Task: estimate the r2SCAN result for Th2N2Se (P-3m1, #164).
Answer: calculated bandgap 1.68 eV

Task: estimate the HSE06 result for the (010) surface of Pd3Te2 (palladium telluride) (Ibam, #72) (d_slab = 10.9 Å).
Answer: calculated bandgap 0.00 eV

Q: What does rSCAN give for V2In (I4/mmm)?
A: The calculated bandgap is 0.00 eV.

Q: What does r2SCAN+D3(BJ)-ATM give for Sr2PdO4 (Pbam)?
A: The calculated bandgap is 0.86 eV.

Task: estimate the rMS-RPBEl result for silver thioarsenate (I-42m, #121).
Answer: calculated bandgap 0.71 eV

Q: What does HSE06 give for Mg2Y3Sc (P4/mmm)?
A: The calculated bandgap is 0.00 eV.

Task: estimate the HSE06 result for the (001) surface of Co2Pd6Ni (Fmmm) (11.4 Å film).
Answer: calculated bandgap 0.00 eV

Q: What does HSE12 give for the (001) surface of intermetallic RhPt3In (Cmcm, #63) (d_slab = 7.9 Å)?
A: The calculated bandgap is 0.00 eV.

Task: estimate the PBEsol result for a (100)-oriented slab of intermetallic ScAgGa (approximately 9 Å in thickness, {11-20}-oriented with respect to the parent hexagonal axes).
Answer: calculated bandgap 0.00 eV

Task: estimate the MS2 result for the (11-20) surface of GaAlPAs (P3m1, #156) (d_slab = 7.8 Å).
Answer: calculated bandgap 1.82 eV

Task: estimate the EV93 result for the (110) surface of Ti8Ir2Ga (C2/m) (4.1 Å film).
Answer: calculated bandgap 0.00 eV

Q: What does LDA give for the (110) surface of HfPdCu (I4mm) (9.5 Å film)?
A: The calculated bandgap is 0.00 eV.

Q: What does PBEsol give for Ti6AlGaC (titanium aluminum gallium carbide) (F-43m, #216)?
A: The calculated bandgap is 0.00 eV.

Task: estimate the HSE06 result for the (11-20) surface of copper disulfide (R-3m, #166) (d_slab = 12.7 Å).
Answer: calculated bandgap 0.00 eV
In experiments on bulk CuS2 (Pa-3), the band gap is 0 eV (a metal, no gap).

Task: estimate the r2SCAN result for a (110)-oriented slab of intermetallic MnCo2Al (approximately 10 Å thick, with Si on the outermost Al sites).
Answer: calculated bandgap 0.00 eV

Task: estimate the r2SCAN result for the (111) surface of DyAl3 (Pm-3m) (4.9 Å film).
Answer: calculated bandgap 0.00 eV